Q: What does DFT (LDA) give for Ti3TaZn2C2 [P3m1] (remark: doubtful: it includes the strain energy of another functional's geometry)?
A: The E_f is -0.54 eV/atom.

Task: estimate the rVV10 result for C42H24N16Te2 [P-1] (remark: without LO-TO splitting).
Answer: ω_max(Γ) 3195 cm-1

Q: What does DFT (LDA) give for NpAu2Si2 [I4/mmm]?
A: The V/N is 17.5 Å^3/atom.
Experimentally, it has a volume of 18.44 Å³/atom (diffraction).

Q: What does r2SCAN+rVV10 give for Mg3FeO4 [Cmmm] (remark: not the ground state)?
A: The magnetic moment is 0.00 Bohr magnetons per atom.

Q: What does DFT (LDA) give for HfFe4Zr [F-43m] (-1% uniaxial strain along [001]) (remark: doubtful)?
A: The spin-orbit-induced magnetic anisotropy energy (positive for an easy axis) is -0.019 meV/atom, the K_u is -0.231 MJ/m³, the orbital magnetic moment of the most magnetic element is 0.059 Bohr magnetons, the elastic strain energy is 0.399 meV/atom and the σ (uniaxial, tension positive) is -1.246 GPa.

Q: What does PBEsol+SOC give for C4H8CuN2O4 [P21/c] (at p = 6 GPa)?
A: The largest on-site spin moment is 0.578 Bohr magnetons and the largest single-atom μ_orb (magnitude) is 0.047 Bohr magnetons.

Task: estimate the HSE12s result for Al5NPAs3 [R3m] (at 6 GPa).
Answer: calculated electronic band gap 0.70 eV

Task: estimate the LAK result for CaAu2 [P6/mmm].
Answer: E_f -0.76 eV/atom

Task: estimate the DFT (r2SCAN) result for In3GaAl2Sb6 [C222].
Answer: E_f -0.24 eV/atom

Task: estimate the DFT (LDA) result for Mn2MoN [R-3m] (remark: not the ground state; doubtful: it includes the strain energy of another functional's geometry).
Answer: E_f -0.24 eV/atom

Q: What does hybrid DFT (HSE06) give for VPdTe4 [Cm]?
A: The magnetic moment is 0.17 Bohr magnetons per atom.

Task: estimate the DFT (PBEsol) result for BaTi2PbO6 [P4/mmm].
Answer: V/N 12.3 Å^3/atom